HSE run on (112̄0) AgScS₂ surface in R3m, rhombohedral, d_slab = 5.6 Å finished: E_vac − E_VBM = 6.28 eV
GGA-PBE run on Ga3InN4 in Cm, (010) surface, 8.3 Å film finished: E_vac − E_VBM = 5.56 eV
GGA-PBEsol run on (100) perovskite CaRuO₃ surface, d_slab = 5.5 Å finished: E_vac − EF = 4.63 eV
DFT-LDA run on (110) AuCuAl₄ surface in Cmme, orthorhombic, d_slab = 6.6 Å finished: E_vac − EF = 4.66 eV
HSE run on AgCuCl₂ in P3m1, trigonal finished: computed band gap Eg = 2.04 eV
DFT-LDA run on (010) Ga₂AlAs₃ surface in Imm2, orthorhombic, d_slab = 18.1 Å finished: electron affinity (EA) = 4.31 eV
PET-OMat-S (machine-learned potential) run on γ-MoC in P-6m2, (11-20) surface, 5.8 Å film finished: specific surface energy = 3.39 J/m²
GGA-PBE run on rock-salt InP in Fm3̄m, cubic finished: average DOS within approximately ±0.2 eV of the Fermi level = 0.548 states/eV per atom, mean Fermi velocity ⟨vF⟩ = 7.143 10⁵ m/s
DFT-LDA run on Hf₂SSe₂Te in P3m1, trigonal, neutral hafnium interstitial (Hfᵢ), 24-atom supercell, elemental reference states (remark: doubtful: it includes the strain energy of another functional's geometry) finished: energy of formation = -1.49 eV
WC run on HfTiO₄, film with its surfaces parallel to the (001) planes, about 7 Å thick, orientation given in the ordered crystal's axes, with selenium in place of the outermost oxygen finished: electron affinity (EA) = 4.69 eV
SevenNet-l3i5 (machine-learned potential) run on Cs₂SiCl₂F₄ in I4/mmm, tetragonal (remark: doubtful: it relaxed to a cell whose proportions differ from the given one's by over 8%) finished: compression modulus = 11 GPa
GGA-PBEsol run on GaAs, (110) film, about 8 Å thick finished: a = 4.023 Å, b-axis lattice constant = 5.690 Å, avg. NN distance rNN = 2.438 Å, geometric thickness (center to center of the outermost atoms) = 6.489 Å
PBE+D3(BJ) run on 3R-NbS₂ in R3m, rhombohedral, 2D sheet, 1L finished: E_vac − EF = 6.07 eV
vdW-DF-cx run on (001) Ni₃Al₄ surface in C2/m, monoclinic, d_slab = 4.5 Å finished: average DOS within approximately ±0.2 eV of the Fermi level = 0.583 states/eV per atom
GGA-PBEsol run on (110) Li₂ZnGe surface in F4̄3m, cubic, d_slab = 10.8 Å finished: specific surface energy = 0.76 J/m²
HSE run on Sc₂Te₃, 2D sheet finished: computed largest spacing between adjacent energy levels near the Fermi level = 1.120 eV, computed ε(lowest unoccupied) − ε(highest occupied) = 1.120 eV
r²SCAN run on ZB InAs, neutral arsenic vacancy (VAs), 32-atom supercell finished: average outward movement of the atoms coordinating the defect site = -0.265 Å, largest displacement of a host atom = 0.265 Å
HSE run on Sn₃S₂Te₃Se, 2D sheet (remark: doubtful) finished: E_vac − E_VBM = 5.92 eV
GGA-PBEsol run on Li2BrCl in P4/mmm finished: ω_max(Γ) of the simulation cell = 282.5 cm⁻¹, enthalpy of mixing ΔH_mix from the Fm3̄m end members LiBr and LiCl = 15.36 meV atom⁻¹
GGA-PBE run on TaSi₃C₄ in P3m1, trigonal, neutral tantalum vacancy (VTa), 32-atom supercell finished: average outward movement of the atoms coordinating the defect site = 0.069 Å, largest displacement of a host atom = 0.181 Å
PET-OMat-S (machine-learned potential) run on (001) fcc Co surface, d_slab = 8.8 Å finished: specific surface energy = 2.61 J/m² [expt.: Co (Fm-3m): mean surface energy = 2.282 J/m² (high temperature, near melting point)]
HSE run on WMoS₂Te₂ in Cm, monoclinic, 2D sheet, 1L (remark: doubtful) finished: E_vac − E_VBM = 4.80 eV
r²SCAN run on (001) tetragonal rutile VO₂ surface, d_slab = 4.2 Å finished: specific surface energy = 1.79 J/m²
GGA-PBEsol run on KMgBi in P4/nmm finished: atomic volume = 33.0 Å³ per atom
GGA-PBE run on PdSeS in P21/c, (001) surface, 5.8 Å film finished: E_vac − E_VBM = 5.19 eV
r²SCAN run on (010) HgP₄ surface in P2₁/c, monoclinic, d_slab = 15.6 Å finished: E_vac − E_VBM = 5.12 eV
PBE+D3(BJ) run on BiSbSe₃ in R3m, rhombohedral, 2D sheet, 2-layer stack finished: avg. NN distance rNN = 2.862 Å, geometric thickness (center to center of the outermost atoms) = 16.43 Å, average interlayer distance d = 9.475 Å
GGA-PBEsol run on Ta₃WC₂ in P3m1, trigonal, niobium substituting for tantalum (NbTa) (site 2 of 3), 1 out of 12 finished: a = 3.088 Å, c = 9.661 Å, mean distance between the dopant and its 3 nearest neighbours = 2.172 Å, atomic volume change ΔΩ/Ω0 = 0.069 %
r²SCAN run on ZrSiO₄ in P2, monoclinic finished: atomic volume = 15.6 Å³ per atom [expt.: ZrSiO4 (I41/amd): volume = 10.93 Å³/atom (diffraction)]
PW91 run on (0001) Y₂O₃ surface in R3̄c, rhombohedral, d_slab = 7.6 Å (remark: doubtful: it includes the strain energy of another functional's geometry) finished: specific surface energy = 1.34 J/m² [expt.: Y2O3 (cubic, Ia-3): mean surface energy = 1.66 J/m² (surface enthalpy)]
GGA-PBEsol run on PbZnO₂ in P4/nmm, tetragonal, neutral antisite lead on the zinc sublattice (PbZn), 32-atom supercell finished: computed largest spacing between adjacent energy levels near the Fermi level = 1.118 eV, computed ε(lowest unoccupied) − ε(highest occupied) = 1.118 eV
r²SCAN run on HfTiTa₂Si₈ in Pm, monoclinic, neutral antisite tantalum on the silicon sublattice (TaSi) (site 3 of 8), 24-atom supercell finished: average outward movement of the atoms coordinating the defect site = 0.089 Å, largest displacement of a host atom = 0.240 Å